beta-HfNBr, sheet, 2 layers / PBE+D3(BJ) / mean distance to the nearest neighbour 2.371 Å / height between the outermost atoms 16.30 Å / mean spacing of the layers 9.758 Å
W2Co2BAs [Pmn21], (100) surface, 3.4 Å film / DFT (LDA) / density of states within about 0.2 eV of the Fermi level 1.141 states/eV per atom
ReSTe [F-43m, #216] / DFT-PBE / lattice constant a 10.18 Å / density 8.708 g/cm³ / mean distance to the nearest neighbour 2.506 Å / shortest distance between two atoms 2.343 Å; vs observed: a = 10.044 Å (296 K, diffraction)
Zn2GaAl3O8 [P1, #1], neutral Al antisite on the Zn site (site 1 of 2), 28-atom cell, from the pure elements / MACE-MPA-0 (machine-learned potential) / formation energy -3.04 eV
PtAl(101) slab [P4/mmm, #123], 12.8 Å film / MEAM (force field) (remark: doubtful) / surface energy 1.85 J/m2
Ba4I7Cl [Pm] / DFT (LDA) / density 5.518 g/cm³ / mean distance to the nearest neighbour 3.334 Å / lattice constant a 8.634 Å / lattice constant b 5.018 Å / lattice constant c 10.23 Å / β of the conventional cell 91.07 °
RbKSe3 [Cm] / DFT-PBEsol / lattice constant a 10.74 Å / lattice constant b 7.525 Å / lattice constant c 7.570 Å / density 3.923 g/cm³ / mean distance to the nearest neighbour 2.784 Å / β of the conventional cell 90.43 °
Hf4C3N [Pm-3m, #221], P substitutional on C, 1 in 12 / DFT-PBE / density of states within about 0.4 eV of the Fermi level 0.198 states/eV per atom
RuCuAl2 [P4/mmm], (110) surface, 6.4 Å film / BLYP / work function 4.16 eV
MgZnO2 [R3m, #160] / AM05 (remark: doubtful: it includes the strain energy of another functional's geometry) / formation energy -1.97 eV/atom
ZrTiN2(11-20) slab [P-6m2, #187], 6.2 Å film / DFT-PBEsol / density of states within about 0.2 eV of the Fermi level 0.574 states/eV per atom
MgCd4ZnTe6 [Cm, #8] / DFT-PBE / lattice constant a 15.30 Å / lattice constant b 4.612 Å / lattice constant c 13.06 Å
SrNiO2(001) slab [Cmcm, #63], 3.7 Å film / r²SCAN+rVV10 / net magnetic moment 0.50 μB/atom
TaNbB2 [Amm2, #38] / DFT-PBEsol / volume 11.1 Å³/atom
WGeSi [I4mm, #107], Nb substitutional on W, 1 in 9 / DFT-PBEsol / lattice constant a 3.262 Å / lattice constant c 8.044 Å / mean distance from the doped site to its 10 nearest neighbours 2.675 Å / change in volume per atom 0.712 %
BaSrTi2O6 [P4mm], Ni substituting for Ti (site 1 of 2), 1 in 8 / DFT-PBEsol / substitution energy 8.34 eV
Cu2HfP2(0001) slab [P-3m1, #164], 6.1 Å film / DFT-PBE (remark: doubtful: it includes the strain energy of another functional's geometry) / surface energy 0.63 J/m2
TaTiB4 [P6/mmm, #191], neutral Ta vacancy defect, 24-atom cell / DFT-r2SCAN / density of states within about 0.4 eV of the Fermi level 0.152 states/eV per atom
CoNi2Cu2(110) slab [I4/mmm, #139], 3.5 Å film / DFT-PBEsol / mean distance to the nearest neighbour 2.353 Å / distance between the film's outermost nuclei 1.760 Å / shortest distance between two atoms 2.224 Å
hcp Hf(11-20) slab [P6_3/mmc, #194], 4.8 Å film / optB88-vdW / work function 2.91 eV; vs observed: Hf (P63/mmc): work function 3.65 eV
GeSi4C [P3m1], neutral Si-on-C antisite, 24-atom cell, from the pure elements / DFT-PBE / formation energy -1.82 eV
Gd2LuScO6 [P2_1/c, #14] / DFT-PBE / mean distance from Sc to its 6 nearest neighbours 2.129 Å / mean distance from Lu to its 6 nearest neighbours 2.218 Å
Sn2Si3C5 [Cm, #8], neutral Si antisite on the Sn site (site 1 of 2), 30-atom cell, from the pure elements / SevenNet-0 (machine-learned potential) / formation energy -2.10 eV
W3MoSi8 [C2/m, #12], neutral W vacancy defect (site 1 of 2), 36-atom cell, from the pure elements / PET-MAD-S 1.6 (machine-learned potential) / formation energy 3.57 eV
ZnTa2O6 [C2] / HSE06@PBE / theoretical smallest direct gap 6.026 eV; vs observed: ZnTa2O6 (Pbcn): band gap 4.36 eV
fluorite-type PtAl2, neutral Al vacancy defect, 48-atom cell / LAK / density of states within about 0.4 eV of the Fermi level 0.367 states/eV per atom
CsFeS2 [Imm2, #44], P substitutional on S (6-fold site), 1 in 16 / DFT-r2SCAN / net spin moment of the cell 1 μB / largest spin moment on one atom 3.271 μB
Al2PAs [R3m] / DFT-PBEsol / lattice constant a 3.940 Å / lattice constant c 19.31 Å / density 3.068 g/cm³ / mean distance to the nearest neighbour 2.391 Å / shortest distance between two atoms 2.369 Å
PtNi2 [P-3m1, #164], Ag substitutional on Ni, under -3% of biaxial strain in the (0001) plane ({111} on the underlying cubic axes), 12.5% Ag / DFT-PBEsol / lattice constant a 2.550 Å / lattice constant c 6.455 Å / mean distance from the doped site to its 12 nearest neighbours 2.599 Å / change in volume per atom 2.609 %
In5As4Sb [I-4m2], (100) surface, 6.6 Å film / DFT-PBEsol / ionization energy 4.71 eV
cubic NiO(001) slab, 4.2 Å film / RPBE (remark: not the ground state) / theoretical band gap 0.00 eV; vs observed: bulk NiO (rock salt, Fm-3m): band gap 3.7 eV
WSeTe [Pnma, #62], sheet, 1 layer / PBE+D3(BJ) / cleavage energy 0.56 J/m2